DFT results

With PBEsol, we obtain for Ga5AlP2As4 (space group Pm) a heat of formation of -0.36 eV per atom. Measurements on Ga2AlN3 (alloy, P63mc) find a band gap of 4.09 eV (film, photoluminescence peak). With PBE, we obtain for monoclinic Ga₂AlN₃ (space group No. 8) a theoretical maximum gap around the Fermi energy of 2.384 eV and a theoretical gap between the highest occupied and lowest unoccupied levels of 2.384 eV. With PBEsol, we obtain for BiSbSTe2 (space group Cm) (remark: doubtful: the gap is so narrow that the bands may be inverted) a directional harmonic mean hole mass ⟨1/m_h*⟩⁻¹ of 0.193 m₀. With PBE, we obtain for the β-MoNi₄ (110) surface (film thickness 8.1 Å) a work function φ of 4.57 eV. Calculations on the neutral point defect Cuᵢ in trigonal TiSnS₂Se₂ (space group No. 156) (24-atom supercell) with rev-vdW-DF2 (remark: doubtful: the moment doesn't fit the electron count, so bands are partly filled on this k-mesh) yield a net magnetic moment of the simulation cell (spin only) of 0.548 μ_B and a largest local spin magnetic moment μ_spin of 0.140 μ_B. With HSE06@PBE, we obtain for the monoclinic ordered Sn₀.₅Ge₀.₅S (010) surface (space group No. 8) (film thickness 7.7 Å) a valence band maximum below the vacuum level of 4.89 eV. Experiment gives Al0.25Ga0.75N (alloy) an optical gap of 4.2 eV (film, nanostructure, 10 K, approximate absorption edge, waveguide layer in GaN quantum dot heterostructure, photoluminescence excitation). Calculations on trigonal ordered Al₀.₂₅Ga₀.₇₅N (space group No. 156) with SCAN yield a theoretical electronic band gap of 2.70 eV. Calculations on a freestanding sheet of hexagonal VSSe (space group No. 186) (thickness of 3 layers) with PW91 (remark: doubtful) yield a work function φ of 5.54 eV. With r2SCAN, we obtain for tantalum-site vanadium in a sheet of TaWSe₄ (substituted fraction x = 1/6) (remark: doubtful: it includes the strain energy of another functional's geometry) a substitutional energy of 0.23 eV. Calculations on a (100)-oriented film of TaWGe₂Si₂ (≈8-Å-thick layer with the outermost Ge substituted by C, indices in the ordered crystal's lattice basis) with PBE yield a mean nearest-neighbour (NN) spacing of 2.254 Å, a thickness t measured between outermost atomic centres of 6.510 Å and a shortest interatomic distance between a substituted site and the remainder of the film of 2.005 Å. Calculations on trigonal In₃Ga₂AlN₆ (space group No. 156) with PBEsol yield an average volume per atom of 13.2 Å3/atom. Calculations on Al5PAs4 (space group Cm) with PBE yield a cell parameter a of 6.964 Å, a lattice parameter b of 4.021 Å and a lattice parameter c of 16.58 Å. Calculations on the cubic germanium antimonide (001) surface (space group No. 225) (film thickness 5.7 Å) with PBEsol yield a work function φ of 4.57 eV. With PET-OMAD-S+D3(BJ) (machine-learned potential), we obtain for tetragonal ordered CdSe₀.₅S₀.₅ (space group No. 115) a G_VRH of 13.96 GPa, an isotropic Young's modulus in the Voigt–Reuss–Hill (VRH) scheme of 38.90 GPa, a ΔH_mix relative to CdSe (F4̄3m) and CdS (F4̄3m) of 4.604 meV/atom, an isotropic Poisson ratio (VRH) of 0.393, a longitudinal acoustic velocity (polycrystalline average) of 3.817 km/s and a polycrystalline transverse sound velocity of 1.601 km/s. Calculations on orthorhombic cesium lead tribromide (space group No. 62) with HSE06@PBE yield a theoretical electronic band gap of 3.69 eV. With WC, we obtain for Mo (space group Im-3m) a density of states within about 0.4 eV of the Fermi energy of 0.644 states/eV per atom. Calculations on the neutral point defect V_Na in tetragonal Na₂CaOF₂ (space group No. 123) (vs. pure elements, 24 atoms/cell) with PBE yield a formation energy E_f of 2.95 eV. With PBEsol, we obtain for the (010) surface of In2GaSb2Bi (space group Imm2) (9.2 Å film) a theoretical smallest direct gap of 0.269 eV. Calculations on the neutral point defect Nb_Ta (site 1 of 2) in orthorhombic ordered Ta₀.₅Nb₀.₅N (space group No. 25) (vs. pure elements, 24 atoms/cell) with PBEsol yield a formation energy E_f of -0.03 eV. Calculations on tetragonal YInN₂ (space group No. 129) with PBE yield a cell parameter a of 3.443 Å and a lattice parameter c of 9.417 Å. Measurements on WO3 (P21/c) find a formation enthalpy of -201.4 kcal/mol. With PBE, we obtain for tetragonal tungstic oxide (space group No. 129) a heat of formation of -2.16 eV per atom. With PBE, we obtain for the (010) surface of WTiSi2 (space group P-6m2) (5.9 Å film) a density of states within about 0.2 eV of the Fermi energy of 0.907 states/eV per atom. Calculations on orthorhombic IrPtGeSi (space group No. 31) with MACE-MPA-0 (machine-learned potential) yield an incompressibility of 192 GPa. Experiment gives InI (Cmcm) a formation enthalpy of -116.3 kJ/mol (298 K). With r²SCAN+rVV10+SOC, we obtain for orthorhombic indium(I) iodide (space group No. 63) a heat of formation of -0.71 eV per atom.